NOIF4 (I4cm), at a pressure of 1 GPa / HSE06+D3 / average volume per atom: 15.6 A^3/atom
PtSSe (P6_3mc) / HSE06 hybrid DFT / calculated Eg: 0.98 eV
C44H34N2S6 (P-1) / HSE06+D3(BJ) / calculated Eg: 0.36 eV
La2MgSiO6 (R-3), (0001)-plane biaxial strain: -3.6% / HSE06+BSE / index of refraction at 589 nm (excitons included): 2.157
Ba2HfSe4 (I4/mmm) / SCAN (remark: doubtful: it includes the strain energy of another functional's geometry) / heat of formation: -1.99 eV/atom
CsBrCl2 (P6_3/mmc), (0001)-plane biaxial strain: +3% / GLLB-SC (remark: doubtful) / hole effective mass mh* harmonically averaged over directions: 2.859 mₑ
LaFeO3 (P4/mbm) / PBEsol+U / average volume per atom: 12.1 A^3/atom; vs experimental value: LaFeO3 (Pnma): volume = 12.10 Å³/atom (50 K, diffraction)
Ni5PdTe6Se2 (R3m), (0001)-plane biaxial strain: +2% / SevenNet-0 (machine-learned potential) / energy relative to the unstrained structure: 3.190 meV per atom / half-trace of the in-plane stress tensor (compression negative): 1.247 GPa
barium zinc gallium germanide BaZnGa2Ge (F222), chemically ordered, F222 / PET-OMat-S (machine-learned potential) / S-wave velocity of the polycrystalline material: 2.003 km/s / Debye temperature ΘD from the average sound velocity: 233.3 K
Fe-Pt-Pd compound FePt2Pd6 (C2/m), sheared by +4.5% between the [001] and [010] axes / PET-OMat-S (machine-learned potential) / energy relative to the unstrained structure: 8.055 meV per atom / tangential stress: 3.824 GPa
Ga6NSb5 (P3m1) / DFT (PBEsol) / heat of formation: 0.05 eV/atom
Zn2NiIr2OsTa2 (C222), at a pressure of 10 GPa / DFT (PBEsol) / calculated Eg: 0.00 eV
Mn-Ga-Al compound MnGa2Al6 (P-62m), P-62m-type order, 67% pairs of dissimilar atoms / r2SCAN meta-GGA (remark: not the ground state; doubtful) / average volume per atom: 15.0 A^3/atom
C6H7NSe3 (P2_1/m) / SG4 (remark: doubtful) / hole effective mass mh* harmonically averaged over directions: 1.248 mₑ
calcium aluminum antimonide CaAl2Sb (P4/mmm) / DFT-LDA / calculated Eg: 0.00 eV
Pb2Sr3Ba3SiGe3 (C2) / SevenNet-0 (machine-learned potential) / heat of formation: -0.56 eV/atom
zirconium palladium silicide Zr3Pd2Si3 (Cmcm) / r2SCAN meta-GGA / electronic DOS in a window of about ±0.4 eV centered on the Fermi energy: 0.396 states/eV per atom
Ta-Zr-Ru compound Ta6ZrRu (I4/mmm) / PET-MAD-S 1.6 (machine-learned potential) / average volume per atom: 17.8 A^3/atom
Mo-Pt-Co compound MoPt3Co2 (P-6m2) / AM05 / electronic DOS in a window of about ±0.2 eV centered on the Fermi energy: 1.079 states/eV per atom / degree of spin polarisation around EF: -31.83 % / largest on-site spin moment: 1.995 μ_B
C13H10N4O5 (C2), (010)-plane biaxial strain: +1.5% / r2SCAN+D3(BJ) / average volume per atom: 9.7 A^3/atom; vs experimental value: unstrained C13H10N4O5 (C2): volume = 9.89 Å³/atom (120 K, diffraction)
Bi2Ga5AsSb2 (I-4m2) / r2SCAN meta-GGA / heat of formation: -0.16 eV/atom
K2TeI2Br2 (Pmmn) / r2SCAN meta-GGA / average volume per atom: 40.6 A^3/atom
Al3CuP2Te2 (P-4m2) / HSE06 hybrid DFT / density: 4.026 g cm⁻³ / mean nearest-neighbour (NN) spacing: 2.465 Å / lattice constant a: 4.038 Å / length of lattice vector c: 11.68 Å / Te-site bond length averaged over the 4 nearest neighbours: 2.582 Å
rubidium potassium silver antimonide Rb2KAg3Sb2 (R-3m) / B1WC / calculated Eg: 1.99 eV